DFT results

With r2SCAN+rVV10, we obtain for Sc5Se7 in C2/m a volumetric mass density of 4.90 g/cm^3, an energy above the convex hull of competing phases of 58 meV per atom, a cohesive energy (E_coh) of 5.25 eV atom⁻¹ and an electronic density of states at the Fermi level N(E_F) of 0.24 per eV per atom.
Calculations on Ge5Te6 in C2/m with r2SCAN+rVV10 yield a magnetic moment of 0.00 μ_B/atom.
With r2SCAN+rVV10, we obtain for KPt4Ge2 in P42/mnm a formation energy of -0.43 eV atom⁻¹.
With r²SCAN, we obtain for the (103) surface plane of LaNi2SbAs in P4/nmm (non-spin-polarized) an E_vac − E_F of 3.99 eV.
With r²SCAN, we obtain for a F interstitial in Cu8Ge3 in C2/m a binding energy of a single interstitial F atom of 0.96 eV, a volume occupied by a single inserted F atom of 17.4 Å3 and a M_tot(host cell + one F atom) − M_tot(host cell) of 0.00 μ_B.
Calculations on Hf2NbMn8Al in P3m1 with r²SCAN yield a shear elastic modulus of 84 GPa and an E of 194 GPa.
When Rb2NiO2 (I4/mmm) is measured, the volume is 22.82 Å³/atom (diffraction). Calculations on Rb2NiO2 in I4/mmm with r2SCANh yield a cell volume per atom of 22.5 Å³ per atom.
Calculations on V2TcOs in Fm-3m with r²SCAN yield a calculated bandgap of 0.00 eV.